Calculated properties

compound & symmetry & system & method & remark & result & experimental value \\
\hline
zinc-blende InSb & F-43m & +0.5% uniaxial strain along [001] & CHGNet 0.3.0 (machine-learned potential) & - & mean atomic volume 36.7 Å3/atom & unstrained InSb (F-43m): volume = 33.98 Å³/atom (diffraction) \\
CdZnGa4O8 & F-43m & at 5 GPa & DFT (PBEsol) & without LO-TO splitting & maximum zone-center phonon frequency (no LO-TO splitting) 764 cm^-1 & - \\
PbSi3CGe3 & R3m & at 3 GPa & SCAN & - & average DOS within approximately ±0.2 eV of the Fermi level 0.140 states/eV per atom & - \\
Mg4SnSiO8 & F-43m & - & rigid-ion Morse (force field) & - & polycrystalline shear modulus in the Voigt-Reuss-Hill approximation 57.58 GPa; modulus of elasticity (Hill average) 153.1 GPa; single-crystal elastic constant C11 202.8 GPa; single-crystal elastic constant C12 122.7 GPa; single-crystal elastic constant C44 73.46 GPa; Poisson's ratio ν_H in the Hill approximation 0.329 & - \\
GeSiO4 & C2/m & on the lattice of HfSiO4 & DFT (PBEsol) & - & calculated energy gap 0.23 eV & - \\
SnSiO4 & Cmmm & +0.8% biaxial strain in the (100) plane & DFT-LDA & - & static dielectric constant κ 13.5 & - \\
AgInBi2O7 & I-4m2 & at 2.5 GPa & DFT (PBEsol) & - & lattice parameter a 4.122 Å; unit-cell parameter c 18.67 Å; theoretical density 7.878 g/cc; mean distance to the closest neighbouring atom 2.148 Å; average In-site bond length (8 nearest neighbors) 2.531 Å & - \\
Na3CrF7 & Cm & - & r2SCAN meta-GGA & - & highest spin moment of any atom 2.050 Bohr magnetons & - \\
Sc2AlBiO6 & R3 & +2% biaxial strain in the (0001) plane, other dimensions held & HSEsol & - & calculated smallest direct gap 3.851 eV & - \\
WMoN2 & Imm2 & +2.4% biaxial strain in the (001) plane & DFT (PBE) & - & longest W bond length in the first coordination shell 2.230 Å; relative change in the (001) interplanar spacing -1.510 % & - \\
lanthanum scandium oxide (LaScO3) & P63/mmc & - & DFT (PBEsol) & - & theoretical density 5.210 g/cc; mean distance to the closest neighbouring atom 2.122 Å; lattice parameter a 3.737 Å; unit-cell parameter c 12.22 Å; average La-site bond length (6 nearest neighbors) 2.393 Å & LaScO3 (perovskite, Pnma): density = 5.786 g/cm³ (from unit-cell volume) \\
InGaBi2 & R3m & - & HSE03 & - & calculated energy gap 0.00 eV & - \\